{"compound": "orthorhombic GeHf2O6", "space_group": "C222, no. 21", "method": "PBE", "volume [Å³ per atom]": 22.2}
{"compound": "WTe2", "system": "isolated sheet, uniaxial strain of +3% parallel to the shortest primitive vector, no Poisson relaxation", "method": "PBEsol", "mean distance to the nearest neighbour [Å]": 2.710, "height between the outermost atoms [Å]": 3.584, "shortest distance from W to its first shell of neighbours [Å]": 2.710, "longest distance from W to its first shell of neighbours [Å]": 2.727}
{"compound": "trigonal CoPtTe2", "space_group": "P-3m1, no. 164", "method": "PBE", "volume [Å³ per atom]": 19.9}
{"compound": "rhombohedral Ba2PCl", "space_group": "R-3m, no. 166", "method": "PBEsol", "volume [Å³ per atom]": 33.9, "experimental value": "volume = 35.15 Å³/atom (diffraction)"}
{"compound": "tetragonal CSi5", "space_group": "I-4m2, no. 119", "system": "shear strain of +0.75% between the [100] and [001] directions", "method": "MEAM (force field)", "energy relative to the unstrained cell [meV/atom]": 0.246, "shear stress [GPa]": 0.581}
{"compound": "orthorhombic Sn5CdO6", "space_group": "Pmm2, no. 25", "system": "keeping the Sn5ZnO6 lattice", "method": "optB88-vdW", "theoretical band gap [eV]": 0.00}
{"compound": "monoclinic Sn2Ge2SeTe3", "space_group": "Pm, no. 6", "system": "-2.25% axial strain along [100] at fixed cross-section", "method": "HSE06@PBE", "remark": "doubtful: the step to a band edge, which was taken from another method's bands, may not hold here", "theoretical band gap [eV]": 0.30}
{"compound": "monoclinic MnZnSe2", "space_group": "C2/m, no. 12", "method": "PET-OMat-S (machine-learned potential)", "shear modulus (Hill average) [GPa]": 13.08, "Young's modulus (Hill average) [GPa]": 36.78, "Poisson's ratio (Hill average)": 0.406, "longitudinal speed of sound in a polycrystal [km/s]": 3.763, "transverse speed of sound in a polycrystal [km/s]": 1.500, "elastic Debye temperature [K]": 186.8}
{"compound": "tetragonal La3Mo2N3O4", "space_group": "I-4m2, no. 119", "method": "PBEsol", "volume [Å³ per atom]": 13.3}
{"compound": "GaAlN2", "space_group": "P3m1", "method": "PBE", "electron effective mass [electron masses]": 0.25}
{"compound": "monoclinic WMn3Co4P4", "space_group": "Pm, no. 6", "system": "+2.25% (100) biaxial strain, out-of-plane dimension fixed", "method": "PBE", "theoretical band gap [eV]": 0.00}
{"compound": "tetragonal GdIr4C4", "space_group": "P42/n, no. 86", "method": "PBE+U", "volume [Å³ per atom]": 12.8}